Computed values

compound	symmetry	case	observed	theory	volume per atom [Å³/atom]
ordered Mg0.25Hg0.75S0.5Te0.5	No. 6	-	-	PBEsol	29
SrNiRuGe2	I-4m2	+1.5% biaxial strain in the (001) plane	-	PBEsol	18
V3Cr	Fm-3m	-	-	LDA	12
CoPt2Al4	No. 166	-	-	PBEsol	15
NbCu2Pt	P4/mmm	-	-	TM	14
Ca3Al2O6	No. 139	at a pressure of 6 GPa	Ca3Al2O6 (Pm-3m) at ambient pressure: volume = 13.43 Å³/atom (diffraction)	PBEsol	11
BaTaBiO6	No. 149	-	-	AM05	17
ScTiAg8	No. 83	-	-	r2SCAN+SOC	17
Mg6In2N	No. 225	-	-	HSE06	19
HfTi2Ga	No. 47	-	-	PBEsol	17
CuPdNi2Ge2	No. 99	-	-	r2SCAN	13
ordered Ru2ZnSn0.5Ge0.5	No. 123	-	-	PBEsol	14